First-principles data

Crystal & Symmetry & Case & experiment & Functional & Remark & Result \\
\hline
SnSiO4 & Pmn21 & (100) surface, 8.9 Å film & - & PBE & doubtful: it includes the strain energy of another functional's geometry & surface formation energy 1.2 J/m2 \\
Hf2ZrVTiN5 & Imm2 & - & - & LAK & doubtful: it includes the strain energy of another functional's geometry & E_form -1.6 eV/atom \\
CoNiSi2 (1 0 0) surface & P21 & 4.5 Å thick & - & PBE & - & work function Φ 4.7 eV \\
ordered GaTa0.25Nb0.75O4 & I-42m & - & - & PBEsol & - & E_form -2.4 eV/atom \\
MoSeTe & P63mc & - & - & rev-vdW-DF2 & - & conduction-band effective mass 0.52 m0 \\
W2B & I4/mcm & - & formation enthalpy = -87 kJ/mol (single crystal) & PBE & - & E_form -0.3 eV/atom \\
MgCd2S3 & P63mc & - & - & r²SCAN & - & lattice parameter a 4.117 angstrom; lattice parameter c 20.03 angstrom \\
PdAu & - & thin (11-20)-oriented layer, thickness ≈ 8 Å & - & PBE & - & density of states within about 0.2 eV of the Fermi energy 0.906 states/eV per atom \\
In2Ga3AlP6 & P1 & neutral In vacancy (site 2 of 2), 24-atom cell, from the pure elements & - & PBE+D3 & doubtful: it includes the strain energy of another functional's geometry & E_f 4.0 eV \\
Ga2BAs3 & Imm2 & (100) surface, 7.6 Å film & - & HSE06 & - & CBM depth below vacuum 4.1 eV \\
Pb2TeS & P4/mmm & (110) surface, 12.6 Å film & - & rev-vdW-DF2 & doubtful: it includes the strain energy of another functional's geometry & surface formation energy 0.2 J/m2 \\
Ti4N4SO & Cm & - & - & MACE-MPA-0 (machine-learned potential) & - & G_VRH 21.84 GPa; Young's modulus (Voigt–Reuss–Hill average) 57.61 GPa; highest phonon frequency at q = 0 for the cell used in the calculation 716.8 cm⁻¹ \\
AlCu3 & - & (111) film, about 8 Å thick, with Fe for the outermost Al & - & revPBE & - & theoretical energy gap 0.0 eV \\
Pd & Fm-3m & (110) surface, 12.5 Å film & work function = 5.07 eV ((110) face, from a review of measurements) & AM05 & doubtful: the run may have ended in a false, metastable or unconverged electronic or spin state & work function Φ 4.9 eV \\
CuPt-ordered GaAs0.5Sb0.5 & R3m & neutral point defect V_Sb, 28-site supercell & - & PBE & - & density of states within about 0.4 eV of the Fermi energy 0.144 states/eV per atom \\
ordered W0.5Mo0.5Si2 (1 1 0) surface & C2/m & 8.9 Å thick & - & PBEsol & - & density of states within about 0.2 eV of the Fermi energy 0.467 states/eV per atom \\
Fe5Ni2 (1 0 0) surface & C2/m & 12.2 Å thick & - & PBEsol & - & work function Φ 4.7 eV \\
MnBi2Te4 & R-3m & sheet, 2 layers & - & SevenNet-0+D3(BJ) (machine-learned potential) & - & energy of cleavage 0.4 J/m2 \\
NaInF4 & R-3m & (11-20) surface, 5.8 Å film & - & PBE & - & surface formation energy 0.2 J/m2 \\
ZnSiPAs & - & thin (11-20)-oriented layer, slab thickness of about 8 Å, indexed in the ordered cell, As atoms nearest the surface replaced with Sb & - & PBE & - & theoretical energy gap 0.0 eV \\
ordered LiAl0.5Ga0.5O2 & C2221 & - & - & PBE & - & D_calc 3.247 g/cm³; mean distance to the closest neighbouring atom 1.834 angstrom; lattice parameter a 7.457 angstrom; lattice parameter b 7.528 angstrom; lattice parameter c 6.362 angstrom; avg. distance from Al to its 4 NNs 1.781 angstrom \\
orthorhombic BaCl2 (0 0 1) surface & Pnma & 14.0 Å thick & - & PBEsol & - & surface formation energy 0.3 J/m2 \\
ScGaAlN3 & P3m1 & neutral point defect Ga_Sc, 24-atom supercell, referenced to the pure elements & - & PET-OMat-S (machine-learned potential) & - & E_f 3.7 eV \\
CSi2 (10-10) surface & P-3m1 & 8.3 Å thick & - & rev-vdW-DF2 & - & work function Φ 5.0 eV \\
Ni3Si & R-3m & Au substituting for Ni, under +1.2% of biaxial strain in the (111) plane, 4.17% Au & - & PBEsol & - & density of states within about 0.4 eV of the Fermi energy 0.478 states/eV per atom \\
ZrTiS2Se2 & P3m1 & Cl substituting for Se (next to 3 Zr), under -3% of biaxial strain in the (0001) plane, 1 in 8 & - & PBE & - & theoretical E_gap (HOMO-LUMO) 0.000 eV \\
Sn & Fm-3m & (111) surface, 13.9 Å film & - & PBE & - & mean distance to the closest neighbouring atom 3.274 angstrom; film thickness (nucleus to nucleus) 10.77 angstrom; closest atom–atom distance 3.241 angstrom \\
GaAlNAs (11-20) surface & P3m1 & 5.4 Å thick & - & PBEsol & - & CBM depth below vacuum 4.6 eV \\
MnFeNi2 & I-4m2 & - & - & LDA & - & density of states within about 0.2 eV of the Fermi energy 0.693 states/eV per atom; mean magnitude of the group velocity on the Fermi surface 3.228 10⁵ m/s; spin polarization near E_F -36.36 %; largest atomic spin magnetic moment 3.475 μ_B \\
Sn3H & - & free-standing 2D crystal & - & PBE & - & density of states within about 0.2 eV of the Fermi energy 0.027 states/eV per atom \\
ordered In0.75Al0.25N (11-20) surface & P3m1 & 3.4 Å thick & - & PBE & - & ionization potential (IP) 5.6 eV \\
ordered Mg0.5Zn0.5Te0.75Se0.25 & R3m & - & - & PBEsol & doubtful & total (electronic + ionic) dielectric constant 10 \\